First-principles data

Compound & Space group & Case & Theory & Remark & Result & measured \\
\hline
CaO2 & Cmcm, no. 63 & - & HSEsol & - & calculated band gap E_g 4.36 eV & - \\
WSnS2Se2 & Cm, no. 8 & - & HISS+SOC & - & calculated band gap E_g 0.00 eV & - \\
Mg3Zn3S4Se2 & P4mm & on the lattice of Mg3Cd3S4Se2 & HSE12 & - & calculated band gap E_g 1.48 eV & - \\
Au3AgLi4O4 & C2/m, no. 12 & - & DFT (r2SCAN) & - & polycrystalline shear wave velocity 1.563 km s⁻¹; Debye temperature derived from elastic moduli 225.9 K & - \\
Sn2Au2InAg & R3m, no. 160 & - & DFT (PBEsol) & - & min. optical phonon freq. at Γ (imag. as negative) 25.04 cm-1; ρ_ph(300 K) in the ab plane 12.59 uOhm cm; phonon-limited resistivity along the c axis at 300 K 13.50 uOhm cm; λ 0.442; electron mean free path at 300 K 11.23 nm & - \\
Au3K3P2 & R-3m, no. 166 & - & DFT (PBEsol) & - & min. optical phonon freq. at Γ (imag. as negative) 45.01 cm-1 & - \\
OsScNaH6 & F-43m, no. 216 & P = 8 GPa & hybrid DFT (HSE06) & - & calculated E_g (direct) 4.314 eV & - \\
HgSe & Cmc21, no. 36 & - & DFT (PBEsol) & - & mean atomic volume 28.9 Å³/atom & HgSe (F-43m): volume 28.07 Å³/atom (diffraction) \\
OsNbLiSi & F-43m, no. 216 & - & DFT (PBEsol) & without LO-TO splitting & highest-frequency Γ mode without LO–TO splitting 461 cm-1 & - \\
Bi2SiO5 & Cmc21, no. 36 & - & MACE-MPA-0+D3(BJ) (machine-learned potential) & - & enthalpy of formation -2.10 eV atom⁻¹ & - \\
RuPt2Li & P4/mmm & - & DFT (r2SCAN) & - & enthalpy of formation -0.21 eV atom⁻¹ & - \\
Zr3S2Se4 & P-3m1, no. 164 & -1% biaxial strain parallel to (0001) & rVV10 & without LO-TO splitting & highest-frequency Γ mode without LO–TO splitting 314 cm-1 & - \\
Pt10RhIr & I4/mmm, no. 139 & under biaxial strain of +3% in the (001) plane, other dimensions fixed & r²SCAN+rVV10+SOC & - & electronic DOS in a window of about ±0.4 eV centered on the Fermi energy 1.438 states/eV per atom & - \\
PbCdSr4P2As2 & Pm, no. 6 & - & DFT (PBEsol) & - & directional harmonic mean hole mass ⟨1/m_h*⟩⁻¹ 0.254 m0 & - \\
Zn2MgSrGe2 & P-3m1, no. 164 & -0.8% biaxial strain parallel to (0001) & DFT (PBEsol) & - & min. optical phonon freq. at Γ (imag. as negative) 41.26 cm-1 & - \\
RuBaAs2 & R-3m, no. 166 & - & optB88-vdW & - & electronic DOS in a window of about ±0.2 eV centered on the Fermi energy 0.600 states/eV per atom & - \\